Computed values

An ultrathin sheet of CaH4ZnO4 (biaxially strained in plane by -1%) was studied in WC, where its ionization potential equals 4.35 eV.
Within HSE03, an ultrathin sheet of manganese(II) telluride (same cell size and shape as CuTe) is found to have a total magnetic moment per atom of 1.98 Bohr magnetons per atom.
Within BLYP, Ruddlesden-Popper Sr2ZrO4 [I4/mmm] is found to have a mh* (harmonic average over directions) of 1.540 m0.
beta-YDS [No. 12] was studied in mBJ, where its computed electronic band gap equals 6.91 eV.
Within RPBE, Sc2PBr [No. 123] (pressurized to 4 GPa) is found to have a volume of 18.5 Å³ per atom.
In experiments on unstrained Fe3N (P6322), a = 4.698, c = 4.379 Å and the density is 7.36 g/cm³. Within DFT-PBEsol, ε-triiron nitride ((11-20)-plane biaxial strain: -2%) is found to have a lattice parameter along the a axis of 4.532 Å, a cell parameter along the c axis of 4.179 Å, a ρ of 7.959 g/cc, an average distance from each atom to its closest neighbor of 1.861 Å, a distance from iron to the closest atom in its first coordination shell of 1.858 Å and a distance from Fe to its farthest first-shell neighbor of 1.885 Å.
TiP-type hafnium phosphide was studied in DFT-PBEsol (remark: doubtful: the average over energy may be far from the value at the Fermi level itself, and can even change the other way), where its D(E) averaged from about 0.2 eV below to about 0.2 eV above EF equals 0.246 states/eV per atom.
An ultrathin sheet of Zr2Ti2Te3Se5 was studied in DFT-r2SCAN, where its E_vac − EF equals 5.15 eV.
WGeSi [No. 65] ((001)-plane biaxial strain: -2.4%) was studied in DFT-PBEsol, where its D(E) averaged from about 0.2 eV below to about 0.2 eV above EF equals 0.148 states/eV per atom.
NaInI2O6 [No. 7] was studied in DFT-PBEsol (remark: doubtful: the cell's symmetry or starting geometry may have kept it from a lower structure), where its CBM effective mass equals 1.13 m0.
Within GLLB-SC, Ga4Al2P3Sb3 [No. 115] (ε = +2.4% along [110], all other strain components zero) is found to have a computed Eg^dir of 0.571 eV.
Within AM05, W2C [Pbcn] is found to have a volume of 12.2 Å³ per atom.
As measured, unstrained CdTe (F-43m) has a volume of 34.01 Å³/atom (diffraction). Within bond-order (force field), cadmium telluride ([110] axis strained uniaxially by -1.2%) is found to have a volume of 33.9 Å³ per atom.
calcium cyanamide [No. 166] (+1% (0001) biaxial strain, out-of-plane dimension fixed) was studied in DFT-PBEsol, where its mh* (harmonic average over directions) equals 0.837 m0, its strain energy equals 1.151 meV atom⁻¹ and its mean in-plane stress σ∥ (positive = tensile) equals 1.370 GPa.
TiSn3O8 [Immm] (-4.5% uniaxial strain along [100]) was studied in DFT-PBE, where its lattice parameter along the a axis equals 6.069 Å, its lattice constant b equals 6.866 Å, its cell parameter along the c axis equals 6.879 Å, its ρ equals 6.164 g/cc, its average distance from each atom to its closest neighbor equals 2.007 Å and its distance from titanium to the closest atom in its first coordination shell equals 1.950 Å.
Within EAM (force field), FeCoPd [No. 156] is found to have a stiffness matrix element C44 of 46.98 GPa, a Poisson's ratio from the Hill-averaged bulk and shear moduli of 0.356, a speed of sound (longitudinal, polycrystalline) of 4.943 km/s, a shear sound speed (polycrystalline) of 2.339 km/s and an elastic-constant Debye temperature TD of 335.9 K.